W3Mo [P2/m], +0.75% uniaxial strain along [100] by PBEsol (remark: doubtful) → total energy per atom referenced to zero strain 0.888 meV per atom
ordered Ga0.5Al1.5O3 [R3] by WC → calculated minimum direct energy gap 4.857 eV [experimental value: Ga0.5Al1.5O3 (alloy, R-3c): band gap 7.88 eV (film, XPS energy-loss onset)]
zirconium oxysulfide [P-4m2] by LDA → atomic volume 18.0 Å³/atom [experimental value: ZrOS (P213): volume 15.40 Å³/atom (diffraction)]
GeBi2Te4, 2D sheet, uniaxial strain ε_xx = -1%, x ∥ shortest lattice vector by PBEsol → calculated band gap E_g 0.31 eV
Sb2Te3, sheet, +3% biaxial strain in its plane by PBEsol+D3(BJ) → average electron effective mass 0.09 m_e
CdMnTe2 [R3m], -2.25% [11-20] uniaxial strain, lateral dimensions fixed by PBE (remark: not the ground state) → average nearest-neighbor distance ⟨d_NN⟩ 2.752 Å, shortest Te–X distance (X in the first shell) 2.713 Å, distance from Te to its farthest first-shell neighbor 2.846 Å
WTaS3Te [P3m1] by rev-vdW-DF2 → DOS near E_F (about ±0.2 eV) 0.764 states/eV per atom
dihafnium nitride [P42/mnm] by LAK → DOS near E_F (about ±0.2 eV) 0.373 states/eV per atom
TaVWN3 [Amm2] by PET-OMAD-S (machine-learned potential) → formation energy -1.03 eV atom⁻¹
In2GaAs3 [Cc], +1.5% shear strain between [001] and [010] by PBE → total energy per atom referenced to zero strain 0.534 meV per atom, τ 0.444 GPa
strontium selenogallate [Cccm], +1.2% biaxial strain parallel to (010) by PBEsol → hole eff. mass (directional harmonic avg.) 0.657 m_e, total energy per atom referenced to zero strain 1.639 meV per atom, avg. in-plane stress (+ = tension) 0.911 GPa
α-cesium antimony chloride [P321] by PBEsol → hole eff. mass (directional harmonic avg.) 0.905 m_e
anti-CdCl2-type cesium oxide, +2% biaxial strain parallel to (0001) by HSE06 → calculated band gap E_g 1.86 eV [experimental value: unstrained Cs2O (R-3m): band gap 2.0 eV (approximate)]
ZrMoPt4Si6 [Pm] by PBEsol → shortest Si–X distance (X in the first shell) 2.402 Å, distance from Si to its farthest first-shell neighbor 2.898 Å
CuIn2Te4 [I-4], -1% biaxial strain in the (100) plane by MACE-MPA-0 (machine-learned potential) → total energy per atom referenced to zero strain 0.502 meV per atom, avg. in-plane stress (+ = tension) -0.239 GPa
Sn3SeTe2 [P-3m1], -1.2% biaxial strain in the (0001) plane by PBEsol → lowest Γ-point phonon frequency excluding acoustic modes (imaginary reported as negative) 22.48 1/cm
MoNbCo4 [F-43m] by PBEsol → mass per unit volume 9.894 g cm⁻³, average nearest-neighbor distance ⟨d_NN⟩ 2.458 Å, a-axis lattice constant 6.581 Å, mean Mo-site bond distance (CN = 16) 2.758 Å
CoAl4 [R-3m] by EAM (force field) (remark: doubtful: it relaxed to a cell whose proportions differ from the given one's by over 8%) → elastic constant C44 32.44 GPa, Poisson's ratio from the Hill-averaged bulk and shear moduli 0.306, longitudinal sound velocity v_l (polycrystalline) 5.928 km/s, shear sound speed (polycrystalline) 3.131 km/s, Debye temperature from elastic wave velocities 418.2 K
wurtzite gallium arsenide by GW (G0W0 from PBE) → calculated minimum direct energy gap 0.574 eV [experimental value: GaAs (cubic, F-43m): band gap 1.4 eV (298 K)]
ordered Mg0.25Cd0.5Zn0.25Te [Cm] by PBEsol → calculated band gap E_g 1.07 eV
CuPt-ordered InGaP2 [R3m], +0.5% uniaxial strain along [0001] by PBEsol (remark: without LO-TO splitting) → highest phonon wavenumber at q = 0 (without LO–TO splitting) 349 1/cm [experimental value: unstrained InGaP2 (alloy, F-43m): highest zone-centre phonon 372 cm⁻¹ (infrared transmission)]
MnNiZn2Te4 [Pmm2], +1% biaxial strain parallel to (001) by PBE (remark: doubtful) → a-axis lattice constant 4.361 Å, b-axis lattice constant 8.672 Å, c lattice constant 6.028 Å, mass per unit volume 5.499 g cm⁻³, average nearest-neighbor distance ⟨d_NN⟩ 2.606 Å, shortest Zn–X distance (X in the first shell) 2.668 Å
ZrV2TaSi8 [C222] by PBE → atomic volume 14.3 Å³/atom
WMo3SeTe7 [Pm], +0.8% biaxial strain in the (001) plane by r2SCAN+rVV10 → DOS near E_F (about ±0.4 eV) 0.295 states/eV per atom
gallium(II) sulfide, 2D sheet, uniaxial ΔL/L_0 = +1.6% along the in-plane direction orthogonal to a shortest lattice vector by PBE → average nearest-neighbor distance ⟨d_NN⟩ 2.361 Å, geometric thickness (center to center of the outermost atoms) 4.624 Å, shortest S–X distance (X in the first shell) 2.361 Å, distance from S to its farthest first-shell neighbor 2.374 Å, transverse in-plane strain ε_trans -0.333 %
ZnSnSeTe [P-6m2] by r2SCAN+D3(BJ) → average electron effective mass 0.21 m_e
Cs2KNi3F9 [P63/mmc] by r2SCAN → net magnetization 0.00 Bohr magnetons per atom
WSnS2Te2 [P-6m2], at 6 GPa by PBE → DOS near E_F (about ±0.2 eV) 0.371 states/eV per atom
ordered PbCdS1.75Se0.25 [Cm] by LDA → calculated band gap E_g 1.17 eV
ordered Ge0.25Si0.75O2 [C2], -1.5% biaxial strain parallel to (001) by rigid-ion Morse (force field) → total energy per atom referenced to zero strain 0.925 meV per atom, avg. in-plane stress (+ = tension) -0.745 GPa
NbMoN2 [P-3m1], +3% uniaxial strain along [0001] by PBE → a-axis lattice constant 2.877 Å, c lattice constant 5.940 Å, mass per unit volume 8.460 g cm⁻³, average nearest-neighbor distance ⟨d_NN⟩ 2.218 Å, shortest Nb–X distance (X in the first shell) 2.248 Å, distance from Nb to its farthest first-shell neighbor 2.248 Å
ordered In0.25Al0.75Sb [Amm2] by PBEsol0 → calculated band gap E_g 1.93 eV